Computed values

crystal & space group & system & functional & remark & ω$_{max}$(Γ) [cm-1] & measured \\
\hline
marcasite-type iron diselenide & - & -1% biaxial strain in the (010) plane & DFT-PBE & without LO-TO splitting & 322 & - \\
AgSScTe & Pmm2 & - & DFT-PBEsol & without LO-TO splitting & 317 & - \\
AuBr$_4$Sc & C2/m & - & DFT (LDA) & without LO-TO splitting & 267 & - \\
wurtzite zinc telluride & P6$_3$mc & +0.5% biaxial strain in the (0001) plane & DFT-PBE & without LO-TO splitting & 168 & unstrained ZnTe (F-43m): highest zone-centre phonon 176.8 cm⁻¹ (inelastic neutron scattering at room temperature) \\
AgCuNiAl & F-43m & - & PET-OMat-S (machine-learned potential) & without LO-TO splitting & 266 & - \\
δ-titanium mononitride & - & +1.5% biaxial strain in the (001) plane & PBE+D3(BJ)-ATM & without LO-TO splitting & 545 & - \\
aluminium telluride & R3 & - & DFT-PBEsol & without LO-TO splitting & 393 & - \\
tetragonal perovskite PTO & - & -2% biaxial strain in the (001) plane & DFT-PBEsol & doubtful; without LO-TO splitting & 719 & unstrained PbTiO3 (tetragonal, P4mm): highest zone-centre phonon 794 cm⁻¹ (single crystal, A1(LO3) mode, Raman) \\